First-principles data

Q: What does HSE06@PBE give for monoclinic ordered Mg₀.₁₂₅Zn₀.₈₇₅O in Cm (-1.6% (100) biaxial strain)?
A: The theoretical direct gap E_g,dir is 2.846 eV.

Task: estimate the DFT (PBEsol) result for rhombohedral Mg1 S6 Sc2 Si1 in R-3.
Answer: theoretical direct gap E_g,dir 1.387 eV

Q: What does r2SCAN meta-GGA give for rhombohedral Pb3 Se2 Sn1 Te2 in R3m?
A: The theoretical direct gap E_g,dir is 0.626 eV.

Q: What does r2SCAN meta-GGA give for monoclinic Mg3 N4 Pb1 Sr1 in Cm (uniaxial strain ∥ [001]: +3%, transverse dimensions constant)?
A: The theoretical direct gap E_g,dir is 0.633 eV.

Task: estimate the r2SCAN0 result for tetragonal ordered Mg₀.₅Cd₀.₅S in P4/mmm (external pressure of 3 GPa).
Answer: theoretical direct gap E_g,dir 3.727 eV

Q: What does WC give for monoclinic Al4 As2 Ga1 In1 P4 in Cm (+4.5% [001] uniaxial strain)?
A: The theoretical direct gap E_g,dir is 1.279 eV.

Task: estimate the HSE06 hybrid DFT result for PbSr4O5 in C2/m (on the lattice of BaSr4O5).
Answer: theoretical direct gap E_g,dir 3.926 eV

Q: What does r2SCAN+rVV10 give for orthorhombic ordered PbS₀.₂₅Se₀.₇₅ in Cmmm?
A: The theoretical direct gap E_g,dir is 0.524 eV.

Task: estimate the HSE06 hybrid DFT result for monoclinic Hg2 Mg1 S3 in Cc (uniaxial strain ∥ [010]: +2.4%, transverse dimensions constant).
Answer: theoretical direct gap E_g,dir 1.554 eV, strain-induced change in total energy 3.916 meV/atom and tension-positive uniaxial stress 2.098 GPa

Task: estimate the HSE06 hybrid DFT result for monoclinic Ag2 Hg1 Se3 Sn1 Te1 in Cm.
Answer: theoretical direct gap E_g,dir 0.375 eV and harmonic average of the effective mass of holes over crystal directions 0.144 mₑ

Task: estimate the DFT-LDA result for GaAlN2 in Cm.
Answer: theoretical direct gap E_g,dir 3.108 eV

Q: What does AM05 give for orthorhombic Br4 Li2 Mg1 in Cmmm?
A: The theoretical direct gap E_g,dir is 4.621 eV.

Q: What does HSE06 hybrid DFT give for hexagonal As1 Cs1 Na1 Rb1 in P6₃mc (external pressure of 4 GPa)?
A: The theoretical direct gap E_g,dir is 1.239 eV.

Q: What does HSE06 hybrid DFT give for chalcopyrite ZnSnAs2 in I-42d (+1.5% biaxial strain in the (001) plane)?
A: The theoretical direct gap E_g,dir is 0.531 eV, the strain-induced change in total energy is 3.146 meV/atom and the average of the two in-plane principal stresses (tension taken as positive) is 1.343 GPa.
In experiments on unstrained ZnSnAs2 (I-42d), the band gap is 0.7 eV (polycrystal, thermal gap from Arrhenius slope of high-temperature conductivity).

Task: estimate the MVS result for monoclinic Al1 Ga1 In1 Te3 in Cm.
Answer: theoretical direct gap E_g,dir 2.115 eV

Q: What does GW (G0W0@r2SCAN) give for monoclinic Al2 F8 Hf1 in C2/m?
A: The theoretical direct gap E_g,dir is 6.198 eV.

Q: What does DD-r2SCANH give for Ca4SnGeSe6 in C2/m?
A: The theoretical direct gap E_g,dir is 2.069 eV.

Task: estimate the HSE06+D3 result for orthorhombic CH₃Cl in Cmc2₁ (external pressure of 6 GPa).
Answer: theoretical direct gap E_g,dir 7.607 eV

Task: estimate the WC result for a nanosheet of B3 Ga1 N2 P2 (+2% in-plane uniaxial strain perpendicular to the shortest lattice vector, other dimensions fixed).
Answer: theoretical direct gap E_g,dir 2.233 eV

Task: estimate the HSE06 hybrid DFT result for Bi4SSeTe4 in R3m.
Answer: theoretical direct gap E_g,dir 0.495 eV

Q: What does HSE06 hybrid DFT give for Ga3In4As4Sb3 in R3m (-1% biaxial strain in the (0001) plane)?
A: The theoretical direct gap E_g,dir is 0.465 eV.

Task: estimate the HSE06 hybrid DFT result for rhombohedral Al1 Cd1 P1 S1 in R3m.
Answer: theoretical direct gap E_g,dir 2.832 eV, Hill-averaged shear modulus G_H 33.68 GPa, VRH Young's modulus 87.80 GPa, elastic constant C11 122.8 GPa, elastic constant C12 48.27 GPa and elastic constant C13 45.48 GPa

Q: What does DD-RSH-CAM give for BeCdGeO4 in I-4?
A: The theoretical direct gap E_g,dir is 6.109 eV.

Task: estimate the HSE06+D3 result for trigonal F2 O6 P2 Zr1 in P-3m1.
Answer: theoretical direct gap E_g,dir 6.094 eV